When Co2Ni2RuSi10 (space group R-3m, rhombohedral) ((0001) biaxial strain, ε = -2%) is calculated with SevenNet-l3i5 (machine-learned potential), the energy relative to the unstrained cell is 4.738 meV/atom and the mean in-plane stress, positive in tension is -2.651 GPa.

When BiVC2 (space group P63mc) (+2.4% biaxial strain in the (0001) plane, other dimensions held) is calculated with SevenNet-0+D3(BJ) (machine-learned potential) (remark: doubtful: it relaxed to a cell whose proportions differ from the given one's by over 8%), the energy relative to the unstrained cell is 12.18 meV/atom and the mean in-plane stress, positive in tension is 5.429 GPa.

When ordered W0.75Mo0.25S2 (space group Imm2, orthorhombic) ((010) biaxial strain, ε = +0.75%) is calculated with GFN1-xTB (tight binding), the mean electron effective mass is 0.76 electron masses.

We ran DFT-PBE on NiSi (space group F-43m) and found that its formation energy is 0.24 eV per atom. Measurements on NiSi (Pnma) find a formation enthalpy of -86.3 kJ/mol, or -0.447 eV/atom.

We ran revPBE on TaFe2 (space group Fd-3m) (remark: doubtful) and found that its volume is 13.4 Å³ per atom.

We ran DFT-PBE on O5VW (space group I4mm, tetragonal) and found that its volume is 16.9 Å³ per atom.

When CSTl2V (space group P-6m2, hexagonal) is calculated with DFT-PBEsol, the net magnetic moment is 0.18 μB per atom.

We ran DFT-r2SCAN on ordered AlP0.8As0.2 (space group I-4, tetragonal) and found that its elastic Debye temperature is 523.3 K.

When Cd5O6Zn (space group P-3m1, trigonal) ((0001) biaxial strain, ε = +3%) is calculated with DFT-PBEsol, the lattice constant a is 3.366 Å, the lattice constant c is 15.62 Å, the density is 7.842 g/cm³, the mean distance to the nearest neighbour is 2.327 Å, the shortest distance from Zn to its first shell of neighbours is 2.230 Å and the longest distance from Zn to its first shell of neighbours is 2.230 Å.

We ran DFT-PBE on C4Ge2Si5Sn (space group P3m1, trigonal) ((10-10) biaxial strain, ε = +1.5%) and found that its volume is 15.0 Å³ per atom.

When HfP2Sr (space group R-3m, rhombohedral) (P = 1.5 GPa) is calculated with MACE-MPA-0 (machine-learned potential), the volume is 22.3 Å³ per atom.

When IrNb2NiSi2 (space group R-3m, rhombohedral) is calculated with MACE-MPA-0 (machine-learned potential), the formation energy is -0.22 eV per atom.

We ran DFT-PBE on AlB2-type magnesium diboride (space group P6/mmm, hexagonal) ([1-100] axis strained uniaxially by +1.5%) and found that its mean transverse strain is -0.185 %.

When AlGaLi2O4 (space group C2/m, monoclinic) ((010) biaxial strain, ε = -1.5%) is calculated with DFT-PBEsol, the energy relative to the unstrained cell is 4.251 meV/atom and the mean in-plane stress, positive in tension is -5.000 GPa.

When Al6MoNb (space group C2/m, monoclinic) (P = 8 GPa) is calculated with CHGNet 0.3.0 (machine-learned potential), the volume is 14.5 Å³ per atom.

When C14 Laves phase NbFe2 (space group P63/mmc) (-4.5% biaxial strain in the (0001) plane, other dimensions held) is calculated with DFT-PBE (remark: doubtful), the net magnetic moment is 0.14 μB per atom.

When Be2Si (space group Fm-3m) (-1% biaxial strain in the (001) plane) is calculated with DFT (LDA), the density of states within about 0.2 eV of the Fermi level is 0.130 states/eV per atom, the energy relative to the unstrained cell is 0.966 meV/atom and the mean in-plane stress, positive in tension is -1.324 GPa.

When Hg2Se3Te3Zn4 (space group P3m1, trigonal) is calculated with DFT-r2SCAN, the formation energy is -0.50 eV per atom.

We ran PBEsol+D3(BJ) on cotunnite-type barium iodide and found that its calculated smallest direct gap is 2.942 eV.

We ran PET-MAD-S 1.6 (machine-learned potential) on Ti3W3Al2C4 (space group P-3m1) (-2.25% biaxial strain in the (10-10) plane, other dimensions held) and found that its energy relative to the unstrained cell is 18.52 meV/atom and its mean in-plane stress, positive in tension is -11.20 GPa.

We ran revPBE+D3(BJ) on GaInSTe (space group Pmn2_1, orthorhombic) (ε = +3% along [100], all other strain components zero) (remark: doubtful) and found that its calculated band gap is 0.89 eV.

When YbZnS2 (space group R-3m) is calculated with DFT-PBE (remark: 4f levels left out), the hole mass (harmonic mean over directions) is 0.511 m_e.

We ran DFT-PBEsol on NbSi4TiZr2 (space group Pmmm, orthorhombic) and found that its density of states within about 0.2 eV of the Fermi level is 0.529 states/eV per atom.

We ran PET-OMat-S (machine-learned potential) on AgCoCu (space group P3m1, trigonal) (remark: not the ground state) and found that its bulk modulus is 129 GPa.